First-principles data

TiCu4Zn in Pmmm; DFT (r2SCAN); formation energy -0.07 eV atom⁻¹
BaAu6Si2 in P4/mmm; DFT (r2SCAN); reflectivity at 450 nm 52 %; reflectivity at 550 nm 46 %; reflectivity at 633 nm 43 %; reflectivity at 650 nm 43 %
Bi2Te3 in C2/m; r2SCAN+rVV10; pressure derivative of the band gap -161 meV/GPa; theoretical derivative of the band gap with respect to ln V 3.73 eV; theoretical direct band gap deformation potential ∂Eg,dir/∂ln V 2.06 eV; bulk modulus of elasticity 23.1 GPa; vs experimental value: Bi2Te3 (R-3m): pressure slope of the gap = -20 meV/GPa, bulk modulus = 37.4 GPa (at room temperature)
Y2Mg3Zn3 in R3m; DFT (r2SCAN) (remark: metallic, and in good metals electrons carry most of the heat); Pugh's ductility index (B/G) 1.56; speed of sound (longitudinal) 4.88 km/s; shear sound velocity 2.87 km/s; average acoustic velocity 3.18 km/s; Debye temperature TD 345 K; amorphous limit of the lattice thermal conductivity 0.78 W/(m K)
Ca3Ni3Ga in Cmcm; DFT (r2SCAN); average Bader charge of Ca 1.27 e; average Bader charge of Ni -1.10 e; average Bader charge of Ga -0.51 e
Sc6IrP2 in P-62m; DFT (r2SCAN); ħω_p (intraband, unscreened) 2.02 eV; minimum unscreened ħω_p over polarizations 1.44 eV; lowest-energy plasmon 15.08 eV; −ε1/ε2 at 633 nm 0.23; αs (opaque sample) 50 %; T_lum (film thickness 10 nm) 43 %
KVOF3 in C2/m; r2SCAN+U; nearest-neighbour V–O distance 1.60 Å; nearest-neighbour V–F distance 1.87 Å; nearest-neighbour K–F distance 2.65 Å
Sc2Ni3IrSi4 in P-4m2; DFT (r2SCAN); mean imaginary part of the interband dielectric function from 800 to 2500 nm 24
TiTaW4 in Cmmm; DFT (r2SCAN); single-crystal elastic constant C11 392 GPa; single-crystal elastic constant C12 176 GPa; single-crystal elastic constant C13 208 GPa; single-crystal elastic constant C22 382 GPa; single-crystal elastic constant C23 174 GPa; single-crystal elastic constant C33 384 GPa
Ca2Mg5Zn2Al in P4/mbm; DFT (r2SCAN); ħω_p (intraband, unscreened) 4.70 eV; minimum unscreened ħω_p over polarizations 4.33 eV; lowest-energy plasmon 11.17 eV; −ε1/ε2 at 633 nm 2.0; αs (opaque sample) 19 %; T_lum (film thickness 10 nm) 35 %
RbInVBr6 in P-31c; r2SCAN+U+rVV10; largest local spin moment inside an integration sphere 2.56 μ_B
Ba2Ni in P42/mnm; DFT (r2SCAN); spectral width of the hyperbolic regime 0.00 eV; mean imaginary part of the interband dielectric function from 800 to 2500 nm 26
Ti6GaSb in Amm2; DFT (r2SCAN); formation energy -0.38 eV atom⁻¹
DyAgSe2 in P212121; DFT (r2SCAN); formation energy -1.43 eV atom⁻¹
Hg3GaAsSCl4 in P63mc; r2SCAN+rVV10; average Bader charge of Hg 0.36 e; average Bader charge of Ga 1.64 e; average Bader charge of As 0.21 e; average Bader charge of S -0.47 e; average Bader charge of Cl -0.62 e
Sc3RuGaAl2Ge2 in Amm2; DFT (r2SCAN); V/N 17.4 A^3/atom